{"compound": "beta-AgBiSe2", "method": "MACE-MPA-0 (machine-learned potential)", "average volume per atom [Å³ per atom]": 25, "expt.": "volume = 24.77 Å³/atom (diffraction)"}
{"compound": "LuGeTeO6", "space_group": "P312, #149", "method": "MACE-MPA-0 (machine-learned potential)", "stiffness matrix element C44 [GPa]": 76.55, "Poisson's ratio νH in the Hill approximation": 0.292, "longitudinal sound velocity vl (polycrystalline) [km/s]": 5.706, "S-wave velocity of the polycrystalline material [km/s]": 3.091, "Debye temperature from elastic constants [K]": 442.5}
{"compound": "ZnSb2O6", "space_group": "C2/m, #12", "system": "at p = 20 GPa", "method": "mTASK", "theoretical band-gap energy [eV]": 2.2, "expt.": "ZnSb2O6 (P42/mnm) at ambient pressure: band gap = 3.35 eV (powder, UV-vis diffuse reflectance)"}
{"compound": "PmPo", "space_group": "Fm-3m, #225", "method": "WC", "density of states within about 0.2 eV of the Fermi energy [states/eV per atom]": 15.67, "mean Fermi speed [10⁵ m/s]": 0.274}